optB88-vdW gives Sn4S5Se3 in P3m1 an average DOS within approximately ±0.4 eV of the Fermi level of 0.404 states/eV per atom.
PBEsol gives RuFe2Pt in P4/mmm (ε_biax = +0.5% in the (001) plane) an average DOS within approximately ±0.4 eV of the Fermi level of 1.011 states/eV per atom, a highest spin magnetic moment among all atomic sites of 2.527 μB, a strain energy of 0.289 meV atom⁻¹ and an average in-plane stress (tensile positive) of 1.067 GPa.
LDA+U predicts that TiMo2TaSe8 in Pmm2 has an average DOS within approximately ±0.4 eV of the Fermi level of 0.437 states/eV per atom.
PBE+D3(BJ) predicts that platinum disulfide in Pa-3 has an average DOS within approximately ±0.4 eV of the Fermi level of 0.643 states/eV per atom, a Hill-averaged shear modulus GH of 47.73 GPa, a VRH Young's modulus of 129.3 GPa and a total-energy difference E − E_P63mc of 202.9 meV atom⁻¹.
PBE gives NbWTi2O8 in P2/m (ε_biax = +1% in the (010) plane) an average DOS within approximately ±0.4 eV of the Fermi level of 0.503 states/eV per atom, a strain energy of 2.177 meV atom⁻¹ and an average in-plane stress (tensile positive) of 3.619 GPa.
PBE+D3(BJ) predicts that Si3C2Ge in Pmm2 (ε_biax = -0.8% in the (010) plane) has an average DOS within approximately ±0.4 eV of the Fermi level of 0.134 states/eV per atom.
PBEsol predicts that HfTi6C2N5 in R3m (-3.6% biaxial strain in the (0001) plane) has an average DOS within approximately ±0.4 eV of the Fermi level of 0.310 states/eV per atom, a strain energy of 47.58 meV atom⁻¹ and an average in-plane stress (tensile positive) of -22.57 GPa.
PBEsol predicts that HfZrTi4N6 in C2/m has an average DOS within approximately ±0.4 eV of the Fermi level of 0.399 states/eV per atom.
LDA predicts that TaMo3S6Se2 in Pm (remark: doubtful) has an average DOS within approximately ±0.4 eV of the Fermi level of 0.251 states/eV per atom.
vdW-DF-C09 gives ReSSe in P3m1 an average DOS within approximately ±0.4 eV of the Fermi level of 0.711 states/eV per atom.
SCAN gives TiW2CN2 in P3m1 (at a pressure of 2 GPa) an average DOS within approximately ±0.4 eV of the Fermi level of 0.475 states/eV per atom.
MS2 gives klockmannite CuSe in P63/mmc (+2.4% uniaxial strain along [0001], other dimensions held) an average DOS within approximately ±0.4 eV of the Fermi level of 0.333 states/eV per atom.
optB88-vdW gives TiSn3S4Te4 in C2/m (+3.6% shear, axes [100] and [010]) an average DOS within approximately ±0.4 eV of the Fermi level of 0.419 states/eV per atom, a strain energy of 2.331 meV atom⁻¹ and a σ_shear of 0.708 GPa.
PBE gives Ru3MnO8 in C2/m an average DOS within approximately ±0.4 eV of the Fermi level of 0.611 states/eV per atom, a spin polarization near the Fermi level of 6.06 % and a highest spin magnetic moment among all atomic sites of 2.281 μB.
r2SCAN+D3(BJ)-ATM gives Nb3WO8 in C2/m (ε_biax = -1.5% in the (001) plane) an average DOS within approximately ±0.4 eV of the Fermi level of 0.408 states/eV per atom.
PBEsol gives AgAuNi2In8 in P422 (remark: doubtful) an average DOS within approximately ±0.4 eV of the Fermi level of 0.440 states/eV per atom.
LAK predicts that beta-Fe2PO5 in I41/amd (at 10 GPa) has an average DOS within approximately ±0.4 eV of the Fermi level of 0.134 states/eV per atom and a highest spin magnetic moment among all atomic sites of 3.918 μB. When Fe2PO5 (Pnma) at ambient pressure is measured, the ordered moment is 4.22 μB (for Fe, the larger of two iron sites, at 12.1 K).
PBEsol predicts that pyrite-type palladium diselenide has an average DOS within approximately ±0.4 eV of the Fermi level of 0.558 states/eV per atom.
r2SCAN+D3(BJ) predicts that Ti2SeTe3 in P2_1/m (constrained to the Mo2SeTe3 lattice) has an average DOS within approximately ±0.4 eV of the Fermi level of 0.463 states/eV per atom.
r2SCAN+rVV10 gives Ta2W2Se7Te in P3m1 an average DOS within approximately ±0.4 eV of the Fermi level of 0.348 states/eV per atom.
PBEsol predicts that ZrTi7Si8 in Amm2 (ε_biax = -0.8% in the (100) plane) has an average DOS within approximately ±0.4 eV of the Fermi level of 0.585 states/eV per atom, a strain energy of 1.145 meV atom⁻¹ and an average in-plane stress (tensile positive) of -1.563 GPa.
RPBE gives Co4Ge7Si in C2 (uniaxial strain ε = +1.5% along [100]) an average DOS within approximately ±0.4 eV of the Fermi level of 0.421 states/eV per atom.
rSCAN predicts that Hf3Zr2TiN6 in C2/m (uniaxial strain ε = +3.6% along [001]) has an average DOS within approximately ±0.4 eV of the Fermi level of 0.317 states/eV per atom.
PBE+D3(BJ) predicts that Nb3SnS6Se2 in Pm has an average DOS within approximately ±0.4 eV of the Fermi level of 0.516 states/eV per atom.